{"formula": "magnesium germanium nitride", "sg": "P21/c", "case": "-1% (010) biaxial strain", "observed": "MgGeN2 (Pna21): band gap 4.28 eV (film, optical transmittance)", "xc": "revTPSS", "calculated minimum direct band gap [eV]": 2.524}
{"formula": "W4Se7Te", "sg": "P3m1", "case": "-4.5% biaxial strain in the (0001) plane", "xc": "DFT-PBE", "hole conductivity effective mass (directional harmonic mean) [m₀]": 0.606}
{"formula": "strontium copper tungstate", "sg": "I4/m", "case": "uniaxial [100] strain of -3%", "observed": "unstrained Sr2CuWO6 (I4/m): a = 5.429, c = 8.415 Å (diffraction)", "xc": "DFT-PBE", "cell parameter along the c axis [angstrom]": 8.848, "ρ_calc [g/cm³]": 6.749, "⟨d_NN⟩ [angstrom]": 2.079, "shortest center-to-vertex distance in the Cu coordination polyhedron [angstrom]": 1.954, "distance from Cu to its farthest first-shell neighbor [angstrom]": 1.970, "mean lateral strain ε_lat [%]": 1.158}
{"formula": "SnSi5C6", "sg": "P3m1", "xc": "GFN1-xTB (tight binding)", "elastic stiffness coefficient c13 [GPa]": 82.60, "elastic stiffness coefficient c33 [GPa]": 424.6, "elastic stiffness coefficient c44 [GPa]": 96.80}